{"formula": "TlLi2BiCl6", "sg": "R-3", "case": "under 2 GPa pressure", "xc": "HSE", "lattice constant a [Å]": 6.480, "c-axis length [Å]": 22.20, "ρ_calc [g/cm^3]": 3.949, "average distance from each atom to its closest neighbor [Å]": 2.571, "d_min(Tl–first shell) [Å]": 3.111, "longest Tl–X distance (X = first-shell neighbor) [Å]": 3.111}
{"formula": "NbF4", "sg": "I4/mmm", "xc": "DFT-LDA", "average volume per atom [A^3/atom]": 12}
{"formula": "In3PAs2", "sg": "I-4m2", "xc": "GFN1-xTB (tight binding)", "elastic stiffness c44 [GPa]": 21.38, "Poisson's ratio from the Hill-averaged bulk and shear moduli": 0.367, "calculated Vickers hardness (empirical relation) [GPa]": 2.527, "longitudinal sound speed in the polycrystalline material [km/s]": 3.883, "S-wave velocity of the polycrystalline material [km/s]": 1.780, "Debye temperature (elastic) [K]": 197.8}
{"formula": "Sn2H2Cl4", "sg": "P21/c", "case": "under 1 GPa pressure", "xc": "DD-RSH-CAM", "computed electronic band gap [eV]": 5.5}
{"formula": "Cs3RbGa4H4", "sg": "Pm", "xc": "r²SCAN", "remark": "doubtful", "average distance from each atom to its closest neighbor [Å]": 2.040, "c-axis length [Å]": 11.57}
{"formula": "Pb7SnS6Se2", "sg": "C2/m", "xc": "GGA-PBEsol", "average volume per atom [A^3/atom]": 26}
{"formula": "AcFeO6I", "sg": "P312", "xc": "GGA-PBEsol", "remark": "doubtful", "average volume per atom [A^3/atom]": 14}
{"formula": "Tl2Se", "sg": "P-3m1", "case": "keeping the In2Se lattice", "xc": "DFT-LDA", "average DOS within approximately ±0.2 eV of the Fermi level [states/eV per atom]": 0.192}
{"formula": "Ba4PtNi", "sg": "C2/m", "xc": "GGA-PBEsol", "ΔEf [eV atom⁻¹]": -0.3}
{"formula": "HoY2O4I", "sg": "P4/mmm", "xc": "GGA-PBEsol", "magnetization M [μB per atom]": 0.5}
{"formula": "W18O49", "sg": "P2/m", "case": "biaxially strained by +0.75% in the (001) plane", "xc": "HSE12", "average volume per atom [A^3/atom]": 13, "experiment": "unstrained W18O49 (P2/m): volume 13.16 Å³/atom (diffraction)"}
{"formula": "rutile SnO2", "sg": "P42/mnm", "case": "+3% biaxial strain in the (100) plane, other dimensions held", "xc": "HSE", "computed electronic band gap [eV]": 2.2, "experiment": "unstrained SnO2 (P42/mnm): band gap 3.5 eV (approximate)"}